Simulation summary

HSE predicts that MnSbSe2I (C2/m, #12) has a calculated band gap of 1.49 eV.
rSCAN predicts that a sheet of 3R-WS2 (R3m) (2 layers) has a calculated smallest direct gap of 1.948 eV. Measurements on bulk WS2 (3R, R3m) find a smallest direct gap of 2.06 eV (77 K, A exciton transition energy, exciton binding not added).
HSE03 predicts that a neutral vacancy on the Br sublattice (VBr) in Sr4SiIBr3 (P-43m, #215) (36-atom cell) has a largest spin moment on one atom of 0.010 μB.
r²SCAN predicts that a slab cut parallel to the (111) plane of PtNi3 (about 8 Å thick, with Fe for the outermost Pt) has a net moment of 1.04 μB/atom.
DFT-LDA gives a (110)-oriented B1 titanium carbide surface (4.6 Å film) a density of states within about 0.2 eV of the Fermi level of 0.541 states/eV per atom.
GGA-PBEsol gives ordered Cd0.25Zn0.75O (Pm, #6) (remark: doubtful: the gap is so narrow that the bands may be inverted) a mean electron mass of 0.07 m_e.
r²SCAN gives delta-WN (P-6m2) a volume of 10.2 Å³/atom. In the lab, it shows a volume of 10.23 Å³/atom (diffraction).
DFT-LDA predicts that a (10-11)-oriented C4Si surface (R-3m, #166) (9.5 Å film) has a work function of 5.29 eV.
PET-OMat-S (machine-learned potential) predicts that diindium pentatelluride (I4/m, #87) has a bulk modulus of 15 GPa.
DFT-LDA gives an atomically thin sheet of B2PN a mean in-plane Young's modulus of the sheet of 182.7 N/m.
DFT-LDA predicts that a (010) film of TiMo (about 9 Å thick ({110} on the underlying cubic axes), with Ta for the outermost Ti) has a density of states within about 0.2 eV of the Fermi level of 0.987 states/eV per atom.
GGA-PBEsol gives ordered Ga0.8Al0.2N (I-4, #82) a mean electron mass of 0.20 m_e.
GGA-PBE predicts that a (100)-oriented ordered AlSe0.5S0.5 surface (Pmn21, #31) (3.7 Å film) has a surface energy of 0.43 J/m2.
GGA-PBEsol gives a (010)-oriented titanium monoboride surface (Pnma, #62) (7.6 Å film) a mean distance to the nearest neighbour of 2.015 Å, a distance between the film's outermost nuclei of 6.160 Å and a shortest distance between two atoms of 1.715 Å.
GGA-PBE predicts that a (010)-oriented WGeSi surface (Cmcm, #63) (4.0 Å film) has a density of states within about 0.2 eV of the Fermi level of 0.424 states/eV per atom.
GGA-PBEsol predicts that a (100)-oriented ordered ZnS0.6Se0.4 surface (C2, #5) (8.6 Å film) has a mean distance to the nearest neighbour of 2.261 Å, a distance between the film's outermost nuclei of 8.467 Å and a shortest distance between two atoms of 2.130 Å.
r²SCAN gives an atomically thin sheet of ordered InSe0.5S0.5 (P63mc, #186) (3 layers) a mean electron mass of 0.20 m_e.
PW91 predicts that TaWO4 (Cmmm) has a density of states within about 0.2 eV of the Fermi level of 0.515 states/eV per atom.
DFT-LDA gives the (10-10) surface of NbSiC2 (P63mc) (11.0 Å film) a surface energy of 1.72 J/m2.
GGA-PBE predicts that ordered Si0.5Ge2.5N4 (Pm, #6) has a lattice constant a of 8.034 Å, a lattice constant b of 3.078 Å and a lattice constant c of 8.049 Å.
DFT-LDA predicts that a neutral Ge-on-Pb antisite defect (GePb) in lead metagermanate (R3c, #161) (30-atom cell, from the pure elements) (remark: doubtful: it includes the strain energy of another functional's geometry) has a defect formation energy of 0.98 eV.
GGA-PBE gives a (010)-oriented MnFeCo2 surface (Immm, #71) (4.1 Å film) a surface energy of 2.10 J/m2.
GGA-PBEsol predicts that a neutral vacancy on the Al sublattice (VAl) in fluorite-type platinum dialuminide (24-atom cell) has a density of states within about 0.4 eV of the Fermi level of 0.417 states/eV per atom.
r²SCAN gives the (110) surface of EuSrO2 (P4/mmm) (10.3 Å film) a density of states within about 0.2 eV of the Fermi level of 0.429 states/eV per atom, a spin polarisation near the Fermi level of 98.43 % and a largest spin moment on one atom of 6.646 μB.
GGA-PBEsol gives a (110)-oriented CuAu-type LiBi surface (7.1 Å film) a work function of 4.25 eV.
GGA-PBE predicts that CoFe (C2/m) has a density of states within about 0.4 eV of the Fermi level of 0.785 states/eV per atom, a spin polarisation near the Fermi level of -54.22 % and a largest spin moment on one atom of 2.696 μB. In experiments on CoFe (Pm-3m), the ordered moment is 2.9 μB (for Fe, ordered alloy, neutron diffraction and magnetometer).
PET-OMat-S (machine-learned potential) gives Ga5As4Sb (Imm2) a volume of 25.0 Å³/atom.
GGA-PBEsol gives a neutral vacancy on the Ge sublattice (VGe) (site 1 of 3) in ordered Sn1.5Ge1.5N4 (Pm, #6) (28-atom cell, from the pure elements) a defect formation energy of 8.87 eV.
GGA-PBEsol predicts that a neutral H interstitial (H_i) in tantalum nitride (P-3m1, #164) (36-atom cell) has a largest shift of a host atom of 0.072 Å.
optB88-vdW predicts that a neutral vacancy on the Al sublattice (VAl) in wurtzite aluminum nitride (P63mc, #186) (36-atom cell) (remark: doubtful) has a net spin moment of the cell of 3 μB.
MACE-MPA-0 (machine-learned potential) predicts that a neutral Ge-on-Si antisite in GeSiO4 (P21/c) (36-atom cell, from the pure elements) has a defect formation energy of 3.09 eV.
PBE+D3(BJ) gives the (100) surface of KAlF4 (I-4m2) (7.3 Å film) an electron affinity of 2.43 eV.